Compound & Symmetry & Case & Functional & Remark & Result & experiment \\
\hline
kesterite-type copper zinc germanium sulfide & - & $\mathrm{Pb_{Cu}}$ (site 1 of 2), substitution level 1/8 & r2SCAN & - & calculated maximum gap around the Fermi energy 0.742 eV; calculated highest occupied to lowest unoccupied eigenvalue gap 0.000 eV & undoped Cu2ZnGeS4 (kesterite, I-4): band gap 1.85 eV (direct) \\
GeSe$_2$ (germanium diselenide) & I$\bar{4}$2d & $\mathrm{Ti_{Ge}}$, substitution level 1/16 & r2SCANh & - & calculated maximum gap around the Fermi energy 1.952 eV; calculated highest occupied to lowest unoccupied eigenvalue gap 1.952 eV & undoped GeSe2 (amorphous, glass): optical gap 2.24 eV (approximate) \\
β-lead dioxide & P4$_2$/mnm & $\mathrm{Mg_{Pb}}$, substitution level 1/8 & PBE0-1/3 & - & calculated maximum gap around the Fermi energy 1.817 eV; calculated highest occupied to lowest unoccupied eigenvalue gap 1.817 eV; total spin magnetic moment of the cell 2 μ_B; maximum spin magnetic moment on a single atom 0.888 μ_B & undoped PbO2 (β, P42/mnm): optical gap 1.7 eV \\
CrRb$_2$F$_5$ & P4/mmm & - & HSEsol & - & calculated maximum gap around the Fermi energy 5.051 eV; calculated highest occupied to lowest unoccupied eigenvalue gap 5.051 eV; maximum spin magnetic moment on a single atom 2.534 μ_B & - \\
SnHfSi$_2$O$_8$ & Cmmm & - & r2SCAN & - & calculated maximum gap around the Fermi energy 3.558 eV; calculated highest occupied to lowest unoccupied eigenvalue gap 3.558 eV & - \\
MnZnY$_2$O$_6$ & C2/m & $\mathrm{Fe_{Mn}}$, substitution level 1/4 & HSE06 & - & calculated maximum gap around the Fermi energy 1.797 eV; calculated highest occupied to lowest unoccupied eigenvalue gap 1.797 eV; total spin magnetic moment of the cell 13 μ_B; maximum spin magnetic moment on a single atom 3.427 μ_B & - \\
Zn$_5$HgCdTe$_7$ & R3m & $\mathrm{V_{Te}}^{0}$ (site 7 of 7), cell size N$_{atoms}$ = 42 & r2SCAN & - & calculated maximum gap around the Fermi energy 0.961 eV; calculated highest occupied to lowest unoccupied eigenvalue gap 0.961 eV & - \\
Pb$_2$InLiO$_6$ & R3 & $\mathrm{Hg_{In}}$, substitution level 1/4 & DD-RSH-CAM & doubtful: the run may have ended in a false, metastable or unconverged electronic or spin state & calculated maximum gap around the Fermi energy 1.274 eV; calculated highest occupied to lowest unoccupied eigenvalue gap 0.000 eV & - \\
AgYSe$_2$ & P2$_1$2$_1$2$_1$ & $\mathrm{Ca_{Y}}$, substitution level 1/8 & HSE06 & - & calculated maximum gap around the Fermi energy 1.991 eV; calculated highest occupied to lowest unoccupied eigenvalue gap 0.000 eV & - \\
AgLaBaS$_3$ & Cmcm & - & B3PW91 & - & calculated maximum gap around the Fermi energy 3.255 eV; calculated highest occupied to lowest unoccupied eigenvalue gap 3.255 eV & - \\
In2AlP2As & P3m1 & neutral In vacancy (site 1 of 4), 48-atom cell & LDA & - & calculated maximum gap around the Fermi energy 0.277 eV; calculated highest occupied to lowest unoccupied eigenvalue gap 0.000 eV & - \\
Sr2OTe & Cmcm & - & HISS & - & calculated maximum gap around the Fermi energy 2.641 eV; calculated highest occupied to lowest unoccupied eigenvalue gap 2.641 eV & - \\
AgAlS$_2$ (silver aluminium sulfide) & P3m1 & $\mathrm{Pb_{Ag}}$, substitution level 1/9 & HSE06 & - & calculated maximum gap around the Fermi energy 2.011 eV; calculated highest occupied to lowest unoccupied eigenvalue gap 0.000 eV & undoped AgAlS2 (chalcopyrite, I-42d): band gap 3.13 eV \\
Mn$_2$SCl$_2$ & C2/m & $\mathrm{Cr_{Mn}}$, substitution level 1/12 & r2SCAN & - & calculated maximum gap around the Fermi energy 0.910 eV; calculated highest occupied to lowest unoccupied eigenvalue gap 0.852 eV & - \\
MoWSeTe$_3$ & Pmm2 & $\mathrm{V_{Te}}^{0}$ (site 3 of 3), cell size N$_{atoms}$ = 24 & HSE06 & - & calculated maximum gap around the Fermi energy 0.649 eV; calculated highest occupied to lowest unoccupied eigenvalue gap 0.649 eV & - \\
In$_4$CdP$_4$S & R3m & - & HSE06 & - & calculated maximum gap around the Fermi energy 1.274 eV; calculated highest occupied to lowest unoccupied eigenvalue gap 1.274 eV & - \\
AlIn$_3$Sc$_2$N$_6$ & Cm & $\mathrm{N_{i}}^{0}$, cell size N$_{atoms}$ = 24 & N12-SX & - & calculated maximum gap around the Fermi energy 1.282 eV; calculated highest occupied to lowest unoccupied eigenvalue gap 1.282 eV; total spin magnetic moment of the cell 0.998 μ_B; maximum spin magnetic moment on a single atom 0.280 μ_B & - \\
Sb4Se3Te3 & Cm & As substituting for Te (site 2 of 3), 1 in 9 & HSE06+D3(BJ) & - & calculated maximum gap around the Fermi energy 0.218 eV; calculated highest occupied to lowest unoccupied eigenvalue gap 0.000 eV & undoped Sb2Se1.5Te1.5 (alloy): optical gap 0.09 eV (optical properties) \\
wurtz-stannite Cu$_2$MgSiSe$_4$ & - & $\mathrm{Rh_{Si}}$, substitution level 1/4 & HSE06 & - & calculated maximum gap around the Fermi energy 0.793 eV; calculated highest occupied to lowest unoccupied eigenvalue gap 0.634 eV; total spin magnetic moment of the cell 1 μ_B; maximum spin magnetic moment on a single atom 0.511 μ_B & - \\
ilmenite-type calcium stannate & - & - & GW (G0W0 from HSE06) & - & calculated maximum gap around the Fermi energy 5.654 eV; calculated highest occupied to lowest unoccupied eigenvalue gap 5.654 eV & band gap 4.4 eV (powder, optical absorption) \\
ordered inverse spinel zinc orthotitanate & - & - & HSE06 & - & calculated maximum gap around the Fermi energy 4.241 eV; calculated highest occupied to lowest unoccupied eigenvalue gap 4.241 eV & Zn2TiO4 (cubic inverse spinel, Fd-3m): optical gap 3.44 eV (direct Tauc plot, phase assigned within multiphase powder, diffuse reflectance Tauc plot) \\
AlGa$_2$B$_2$P$_5$ & Cm & - & HSE06 & - & calculated maximum gap around the Fermi energy 1.468 eV; calculated highest occupied to lowest unoccupied eigenvalue gap 1.468 eV & - \\
Zn$_5$CdMg$_2$O$_8$ & R3m & $\mathrm{Cd_{i}}^{0}$, cell size N$_{atoms}$ = 48 & RS-DDH & - & calculated maximum gap around the Fermi energy 2.182 eV; calculated highest occupied to lowest unoccupied eigenvalue gap 2.182 eV & - \\
K$_2$H$_2$VOF$_5$ & C2/c & $\mathrm{Ti_{V}}$, substitution level 1/4 & HSE06 & - & calculated maximum gap around the Fermi energy 2.434 eV; calculated highest occupied to lowest unoccupied eigenvalue gap 1.105 eV; total spin magnetic moment of the cell 7 μ_B; maximum spin magnetic moment on a single atom 1.872 μ_B & - \\
ordered Ge$_{0.375}$Si$_{0.625}$ & P$\bar{4}$m2 & $\mathrm{Sn_{Si}}$ (next to 2 Ge and 2 Si), substitution level 1/20 & DD-RSH-CAM & - & calculated maximum gap around the Fermi energy 0.874 eV; calculated highest occupied to lowest unoccupied eigenvalue gap 0.874 eV & - \\
ordered WS$_{1.5}$Te$_{0.5}$ & - & two-dimensional structure & HSE06 & - & calculated maximum gap around the Fermi energy 2.076 eV; calculated highest occupied to lowest unoccupied eigenvalue gap 2.076 eV & - \\
InSc$_4$Y$_3$N$_8$ & P$\bar{4}$m2 & - & PBEsol & - & calculated maximum gap around the Fermi energy 0.244 eV; calculated highest occupied to lowest unoccupied eigenvalue gap 0.244 eV & - \\
TlAgNa$_2$F$_6$ & R3 & $\mathrm{V_{Tl}}^{0}$, cell size N$_{atoms}$ = 40 & HSE06 & - & calculated maximum gap around the Fermi energy 2.097 eV; calculated highest occupied to lowest unoccupied eigenvalue gap 2.097 eV; total spin magnetic moment of the cell 3 μ_B; maximum spin magnetic moment on a single atom 0.606 μ_B & - \\
chalcopyrite copper aluminum disulfide & - & $\mathrm{Ge_{S}}$, substitution level 1/16 & PBEsol & - & calculated maximum gap around the Fermi energy 0.845 eV; calculated highest occupied to lowest unoccupied eigenvalue gap 0.000 eV & undoped CuAlS2 (I-42d): band gap 3.58 eV (single crystal, A exciton series limit, low temperature, exciton reflectivity) \\
CdMgSSe & P3m1 & - & r2SCAN+D3(BJ)-ATM & - & calculated maximum gap around the Fermi energy 1.785 eV; calculated highest occupied to lowest unoccupied eigenvalue gap 1.785 eV & - \\
HgZn4S3Se2 & Imm2 & neutral Se-on-S antisite (site 3 of 3), 30-atom cell & PBE0-1/3+SOC & - & calculated maximum gap around the Fermi energy 3.175 eV; calculated highest occupied to lowest unoccupied eigenvalue gap 3.175 eV & - \\
SnZrHf$_2$Se$_8$ & P3m1 & - & r2SCAN+rVV10 & - & calculated maximum gap around the Fermi energy 0.649 eV; calculated highest occupied to lowest unoccupied eigenvalue gap 0.649 eV & - \\